Simulation summary

## Sr3HfZrO7 [I4mm, tetragonal]
PBE results
volume per atom: 15.2 A^3/atom

## lead(II) metasilicate [Pm-3m, cubic]
PBE results
volume per atom: 10.7 A^3/atom
measured: PbSiO3 (P2/c): volume = 14.79 Å³/atom (diffraction)